Simulation summary

compound & space group & case & functional & remark & result & experiment \\
\hline
Cs2CeCl6 & P-3m1 & - & r2SCAN meta-GGA & - & bulk modulus 14 GPa & - \\
Al2Si2O7 & C2/c & - & diffusion Monte Carlo on cohesion (with LDA's fixed nodes, against r2SCAN) & - & correction by diffusion Monte Carlo to the cohesive energy 0.03 eV per atom & - \\
YFeH4 & Cmcm & - & r2SCAN+rVV10 & the crystal is unstable & energy to give off H2 -0.33 eV per molecule & - \\
Mn2Fe3Cr(PO4)6 & P1 & (010) facet & r2SCAN meta-GGA & - & surface energy 0.7 J/m² & - \\
Mg4TeS3 & Pm-3m & - & r2SCAN meta-GGA & - & shear modulus 48 GPa; Young's modulus 116 GPa & - \\
orthorhombic Mn2B & - & (113) facet & r2SCAN meta-GGA & - & surface energy 2.7 J/m² & - \\
Ti8N5 & R-3m & - & r2SCAN meta-GGA & - & formation energy -1.6 eV per atom & - \\
Ruddlesden-Popper Sr3Fe2O6 & - & (101) facet & r2SCAN meta-GGA & - & surface energy 0.9 J/m² & - \\
Cu2CdGeTe2Se2 & Fmm2 & (011) facet & r2SCAN meta-GGA & - & surface energy 0.4 J/m² & - \\
Ca2NbO4 & Pbam & - & r2SCANh & - & formation energy -3.1 eV per atom & - \\
SiF4 & I-43m & - & r2SCAN+rVV10 & - & volume 14 Å³ per atom & volume = 15.83 Å³/atom (diffraction) \\
LaHf3N4 & P63/mmc & - & r2SCAN meta-GGA & - & formation energy -1.8 eV per atom & - \\
Na2ZrGe2O7 & P-1 & (1-10) facet & r2SCAN meta-GGA & - & ionization energy 6.0 eV & - \\
BaRuO4 & I41/a & - & r2SCAN meta-GGA & - & shear modulus 21 GPa; Young's modulus 56 GPa & - \\
Cd4ZnS5 & I-4 & (121) facet & r2SCAN+rVV10 & may be polar & surface energy 0.8 J/m² & - \\
LaNi4Ga & P-6m2 & - & r2SCAN meta-GGA & - & bulk modulus 138 GPa & - \\
FeCuZn & P4/nmm & (102) surface & r2SCAN meta-GGA & - & surface energy 1.7 J/m² & - \\
MgB2O4 & C2/c & - & r2SCAN meta-GGA & - & shear modulus 102 GPa; Young's modulus 253 GPa & - \\
BaSrMgWO6 & F-43m & - & r2SCAN meta-GGA & - & formation energy -3.0 eV per atom & - \\
SrLa2Al2O7 & Cmmm & - & r2SCAN+rVV10 & - & bulk modulus 182 GPa & SrLa2Al2O7 (I4/mmm): bulk modulus = 137 GPa \\
elpasolite Cs2KScCl6 & - & - & r2SCAN meta-GGA & - & volume 33 Å³ per atom & - \\
PdAs2 & C2/c & (111) surface & r2SCAN meta-GGA & may be polar & surface energy 1.0 J/m² & - \\
Nb2S & C2/m & - & the RPA on formation and cohesion (on r2SCAN's orbitals) & - & cohesive energy by the RPA 6.31 eV per atom; formation energy by the RPA -0.76 eV per atom & - \\
momoiite (Mn3V2Si3O12) & - & - & r2SCAN+U & - & bulk modulus 162 GPa & - \\